Simulation summary

DFT-PBE gives orthorhombic Sr2ScTaO6 (Pmm2, #25) a calculated smallest direct gap of 1.704 eV.

GW (G0W0@PBE) predicts that α-quartz SiO2 (P3221) has a calculated smallest direct gap of 9.067 eV. Measurements on SiO2 (P42/mnm) find an optical gap of 8.75 eV (single crystal, 290 K, optical absorption threshold).

GLLB-SC predicts that trigonal BeZnTe2 (P3m1, #156) has a calculated smallest direct gap of 2.870 eV.

SCAN gives orthorhombic Rb2SrSnIBr5 (Pmmm, #47) (under an applied pressure of 0.5 GPa) a calculated smallest direct gap of 1.300 eV.

r²SCANh predicts that orthorhombic CaSrTi2O6 (Pmm2, #25) (under biaxial strain of -0.5% in the (001) plane) has a calculated smallest direct gap of 3.757 eV.

revPBE+D3(BJ) predicts that trigonal PbZnSSe (P3m1, #156) has a calculated smallest direct gap of 0.356 eV.

hybrid DFT (HSE06) predicts that a 2D sheet of ZnGe2O3 has a calculated smallest direct gap of 3.124 eV.

DFT-PBEsol predicts that monoclinic SnCdGe2N4 (Cm, #8) (using the SnZnGe2N4 cell parameters) has a calculated smallest direct gap of 0.650 eV.

GFN1-xTB (tight binding) predicts that trigonal WSSe (P3m1, #156) has a calculated smallest direct gap of 1.346 eV. In experiments on WSSe (alloy, P63/mmc), the optical gap is 1.77 eV (1 layer, micro-photoluminescence peak).

DFT-PBE predicts that cubic KRbMn2F6 (Fm-3m, #225) has a calculated smallest direct gap of 2.799 eV.

B3PW91 gives monoclinic PbSnSSe (Pm, #6) (under biaxial strain of -1% in the (001) plane) a calculated smallest direct gap of 1.773 eV.

r²SCAN+D3(BJ) gives trigonal MgSnN2 (P3m1, #156) (remark: doubtful: the gap is so narrow that the bands may be crossed or inverted) a calculated smallest direct gap of 0.088 eV. Experimentally, MgSnN2 (alloy, Fm-3m) has a band gap of 2.3 eV.

DFT (r2SCAN) gives monoclinic Mg4SSe3 (Pm, #6) (-3.6% strain applied along the [001] axis) a calculated smallest direct gap of 3.393 eV.

PBE0@PBE gives CaF2 (Fm-3m) (+0.5% uniaxial strain along [001]) a calculated smallest direct gap of 10.24 eV. In the lab, unstrained CaF2 (Fm-3m) shows a smallest direct gap of 12.1 eV (far-UV reflectance).

HSE06@PBE gives rhombohedral SnGeTe2 (R-3m, #166) (under biaxial strain of +0.8% in the (0001) plane) a calculated smallest direct gap of 0.522 eV.

hybrid DFT (HSE06) gives α-BeO (under biaxial strain of +2.4% in the (10-10) plane) a calculated smallest direct gap of 8.981 eV. As measured, unstrained BeO (P63mc) has a band gap of 10.59 eV (ground-state structure, not zinc-blende; at Γ).